compound & symmetry & system & functional & result & experimental value \\
\hline
Na₂Mn₃Cl₈ & C2/m, #12 & - & r2SCAN meta-GGA & ΔE_f -1.7 eV/atom & - \\
half-Heusler NbIrSn & - & - & r2SCAN meta-GGA & ΔE_f -0.7 eV/atom & - \\
arsenic diiodide & P-1, #2 & - & r2SCAN meta-GGA & ΔE_f -0.2 eV/atom & - \\
Tl₃AgTe₂ & P2₁/m, #11 & - & r²SCAN+rVV10 & modulus of rigidity (G) 11 GPa; E-modulus 28 GPa & - \\
scandium orthovanadate & P2/c, #13 & - & r2SCAN meta-GGA & magnetic moment 0.0 μB/atom & - \\
RbNaZrF₆ & Pnma, #62 & - & r²SCAN0 & magnetic moment 0.0 μB/atom & - \\
double perovskite bismuth iron chromium oxide & - & - & r²SCAN+rVV10 & mass per unit volume 8.59 g cm⁻³; E_compound − E_competing phases 13 meV atom⁻¹; crystal binding energy relative to isolated atoms 4.80 eV/atom & - \\
Co2CuBe3 & P-3m1 & - & r2SCAN meta-GGA & modulus of rigidity (G) 132 GPa; E-modulus 324 GPa & - \\
KCuMn₃S₄ & Ima2, #46 & - & DFT (PBE) & ΔE_f -0.7 eV/atom & - \\
MnRh₃C & Pm-3m, #221 & - & r2SCAN meta-GGA & average volume per atom 13 A^3/atom & - \\
Sc₂Ni₃Al₄Si₆ & I4/mmm, #139 & - & r2SCAN meta-GGA & magnetic moment 0.0 μB/atom & - \\
Th₃U₂Pd₂Pt₁₃ & C2/m, #12 & - & r²SCAN+rVV10 & magnetic moment 0.0 μB/atom & - \\
HfPdGa & P-62c, #190 & - & DFT (PBE) & calculated bandgap 0.0 eV & - \\
CeGaSi₂ & P-3m1, #164 & - & DFT (PBEsol) & log₁₀(T_K/K) 2.4; Kondo-model probability of an empty cerium 4f shell 7 %; mean 4f hybridization function Δ(E) between E_F − 3 eV and E_F 85 meV & - \\
Mn₂Ir₂Al & I4/mmm, #139 & double counting: fixed, kelvin: 600 & PBEsol+DMFT at 600 K with a fixed double counting, paramagnetic & calculated paramagnetic-phase band gap from dynamical mean-field theory 0.0 eV; maximum single-axis long-lived local moment of the paramagnetic phase from DMFT 3.7 μ_B; max. local √⟨m_z²⟩ (DMFT) 3.83 μ_B & - \\
LiMnN & P42/mmc & - & r2SCAN meta-GGA & average volume per atom 10 A^3/atom & - \\
SmTe & Fm-3m & - & DFT (PBE) & ΔE_f -1.4 eV/atom & - \\
brucite (MDH) & - & - & rVV10 & ΔE_f -1.9 eV/atom & formation enthalpy -924.8 kJ/mol, or -1.917 eV/atom (298.15 K, assessed experimental reference value) \\
K₂FeVS₄ & P4₂22, #93 & - & HSE06 hybrid DFT & magnetic moment 0.0 μB/atom & - \\
Gd₂Ga₉ & P-62m, #189 & - & r2SCAN meta-GGA & bulk modulus B_0 69 GPa & - \\
MgHgF₃ & R-3m, #166 & - & r²SCANh & ΔE_f -2.7 eV/atom & - \\
ZrPdSn & F-43m & - & HSE06 hybrid DFT & calculated bandgap 0.7 eV & - \\
Ba6NiHgSn & Immm & no spin & r2SCAN meta-GGA & calculated bandgap 0.0 eV & - \\
hexagonal triberyllium dinitride & - & - & r2SCAN meta-GGA & bulk modulus B_0 223 GPa & - \\